Calculated properties

## NbPt4 in I4/m
HSEsol+SOC results
calculated band gap: 0.0 eV

## GaS in R-3m, under +2.25% shear between [1-100] and [0001]
N12-SX results
calculated band gap: 2.6 eV
experiment: GaS (3-layer polytype, R-3m): band gap 2.55 eV (film, room-temperature photoluminescence)